Computed values

LDA run on ordered Cd0.5Zn0.5Se (R3m), +2% biaxial strain in the (0001) plane finished: computed electronic band gap = 0.46 eV [measured: unstrained Cd0.5Zn0.5Se (alloy, F-43m): band gap = 2.1 eV (experimental value quoted from Adachi's 2009 compilation)]
HSE06 run on MoSnS4 (Cm), on the lattice of SnMoSe4 finished: computed electronic band gap = 0.00 eV
r²SCAN run on NiRu5 (P-6m2), +3.6% uniaxial strain along [1-100] finished: computed electronic band gap = 0.00 eV
HSE06 run on ScLuCS (R3m) (remark: doubtful) finished: computed electronic band gap = 0.29 eV
PBEsol run on ScRbC2S5O (P1) finished: computed electronic band gap = 1.14 eV
B3LYP run on Sr2Ba2AsSe2I (P2/m) finished: computed electronic band gap = 1.70 eV
LDA run on Mo3P (Pm-3n) finished: computed electronic band gap = 0.00 eV [measured: Mo3P (I-42m): band gap = 0 eV (a metal, no gap)]
SCAN+rVV10 run on CsRb7Te4 (Pm) finished: computed electronic band gap = 2.17 eV
HSE06 run on Cu4ZnZr (F-43m) finished: computed electronic band gap = 0.00 eV
HSE06 run on BeNaAs (P-6m2) finished: computed electronic band gap = 1.08 eV
r²SCAN run on NaInSe2 (C2), on the lattice of NaInS2 finished: computed electronic band gap = 1.88 eV
N12-SX run on MgBa3C4N8 (R-3m) finished: computed electronic band gap = 3.72 eV
r²SCAN run on Si2GeS6 (Fdd2) finished: computed electronic band gap = 3.00 eV
HSE06 run on TaWV2Ge2 (P4mm) finished: computed electronic band gap = 0.00 eV
HSE03 run on ZnNi2Pd (P4/mmm) finished: computed electronic band gap = 0.00 eV
PBEsol run on VZr2Ta2N5 (P-6m2), on the lattice of Ta2Nb2VN5 finished: computed electronic band gap = 0.00 eV